Computed values

hafnium chloride Hf₃Cl₁₀ (P-1)
functional: r²SCAN+rVV10
lowest optical vibration: 50 cm⁻¹
highest vibration at Γ, with the longitudinal shift: 371 cm⁻¹

yttrium tungsten oxide Y₂WO₆ (P2₁2₁2₁)
functional: the Bethe-Salpeter equation (on r²SCAN's bands)
total oscillator strength of the first bright exciton: 0.14 per nm³
height of the lowest singlet exciton above the lowest triplet: 348.3 meV
best-polarised oscillator strength of the first bright exciton: 0.4 per nm³
binding energy of the lowest singlet exciton by the Bethe-Salpeter equation: 1.357 eV
height of the first bright exciton above the lowest singlet: 358 meV
separation of the lowest singlet from the first that isn't dark: 10 meV

MAX-phase Ta₂GaC
functional: anisotropic Eliashberg theory in PBEsol
superconducting temperature by anisotropic Eliashberg theory: 0.3 K

Hf2ZrSnN (Cmcm)
functional: r2SCAN
density: 10.85 g/cm³
energy above competing phases: 49 meV/atom
cohesive energy: 6.34 eV/atom
states at Fermi level: 0.47 per eV per atom

sodium strontium lead oxide Na₂Sr₂PbO₅ (C2)
functional: r2SCAN
calculated band gap: 2.01 eV

lanthanum nickel iridium silicide La₂NiIrSi₂ (Imm2)
functional: r²SCAN with spin-orbit coupling
mean spin splitting at the Fermi level in r2SCAN: 122 meV

InC₂N₃ (P-1)
functional: r²SCAN+rVV10
lowest optical vibration: 38 cm⁻¹
highest vibration at Γ, with the longitudinal shift: 2332 cm⁻¹
total width of the hyperbolic ranges: 294 cm⁻¹

ZrCu2Cd (Fm-3m), (210) surface
functional: r2SCAN
surface energy: 1.85 J/m²

thorium ruthenium silicide ThRuSi₃ (I4mm)
functional: r2SCAN
phonon-limited resistivity at 300 K along the best direction in r2SCAN: 22.92 μΩ cm

lanthanum aluminum germanide LaAl₂Ge₂ (P-3m1)
functional: r2SCAN
density: 4.99 g/cm³
energy above competing phases: -33 meV/atom
cohesive energy: 4.32 eV/atom
states at Fermi level: 0.35 per eV per atom

iron titanium oxide FeTiO₃ (P-1)
functional: r²SCAN+U
density: 4.74 g/cm³
energy above competing phases: -15 meV/atom
observed: FeTiO3 (ilmenite, R-3): density 4.7 g/cm³ (from specific gravity)

intermetallic Y₂RuIn (P4/mmm)
functional: r2SCAN
volume: 23.2 Å³ per atom

olivine-type Mg2SiS4 (Pnma)
functional: r2SCAN
highest vibration at Γ, without the longitudinal shift: 565 cm⁻¹
strongest Raman line between 120 and 400 cm⁻¹: 334 cm⁻¹
scattering efficiency of the strongest Raman line between 120 and 400 cm⁻¹: 52.8 10⁻⁹ per cm and steradian
scattering efficiency of all the Raman lines between 120 and 400 cm⁻¹, longitudinal ones aside: 276.8 10⁻⁹ per cm and steradian
share of the strongest Raman line between 120 and 400 cm⁻¹ in the spectrum's area: 8 %

Na₄Si₃B₃O₁₂Cl (P-43n)
functional: r2SCAN
electronic permittivity: 2.36

sodium thallium bismuth selenide NaTlBi₂Se₄ (R-3m)
functional: r2SCAN
volume: 28.6 Å³ per atom

K₂PtAs₂S₆ (P-3)
functional: r2SCAN
volume: 24.0 Å³ per atom

actinium scandium oxide AcScO₃ (Pnma)
functional: r2SCAN
density: 7.64 g/cm³
energy above competing phases: -95 meV/atom
cohesive energy: 7.04 eV/atom

LuMgPd2 (P63/mmc)
functional: r2SCAN
width of the hyperbolic range of photon energy: 0.00 eV
chroma C*: 20
lightness L*: 75
redness a*: 13
yellowness b*: 15
least plasma energy over polarisations: 4.84 eV

indium tantalum sulfide InTa₂S₄ (Imm2)
functional: r2SCAN
formation energy: -1.11 eV per atom

Ca₂NBr (R-3m)
functional: r2SCAN
density: 3.55 g/cm³
energy above competing phases: -126 meV/atom
cohesive energy: 4.21 eV/atom

Ag2Se (Pbcm)
functional: r²SCAN, averaged at 300 K
mean hole mass: 0.85 mₑ
observed: Ag2Se (P212121): hole mass 0.54 m_e

Th₂PoTe (P4/mmm)
functional: r2SCAN
magnetic moment: 0.00 μB per atom

strontium antimonide Sr₂Sb (I4/mmm)
functional: r2SCAN
plasmonic quality −ε1/ε2 at 633 nm: 0.00
reflectance at 633 nm: 26 %
transmittance of daylight through a film 10 nm thick: 56 %

Th(CN₂)₂ (I4/mmm)
functional: r²SCAN+D4
formation energy: -0.81 eV per atom

BaPbGeI4 (P2/m)
functional: r²SCAN+rVV10
density: 4.71 g/cm³
energy above competing phases: 315 meV/atom
cohesive energy: 3.07 eV/atom
states at Fermi level: 0.07 per eV per atom

zirconium molybdenum antimonide Zr₆MoSb₂ (P-62m)
functional: PBEsol
phonon-limited resistivity at 300 K: 98.2 μΩ cm

lithium germanide Li₇Ge₂ (P-3m1)
functional: r2SCAN
volume: 15.1 Å³ per atom

Na2BaSnS4 (I-42d)
functional: r2SCAN
static dielectric constant: 10.9

AgC₂O₂ (C2/m)
functional: DD-r²SCANH with spin-orbit coupling
excess of the least direct gap over the band gap by DD-r2SCANH: 0.52 eV

LiSbS₂ (Cc)
functional: r2SCAN
hole mass in the heaviest direction: 0.47 mₑ
density-of-states mass of the holes: 0.52 mₑ
holes' distance to the next band at their edge: 0.75 eV
holes' least distance to the next band, among the states near their edge: 0.62 eV
greatest mass of either carrier in any direction: 2.18 mₑ

LaCuO3 (Pm-3m)
functional: r2SCAN
volume: 11.3 Å³ per atom
observed: LaCuO3 (P4/mmm): volume 11.59 Å³/atom (diffraction)

RuSbAs (Pmn2₁)
functional: r²SCAN, of the electrons alone, at long wavelengths
refractive index: 4.608
birefringence: 0.754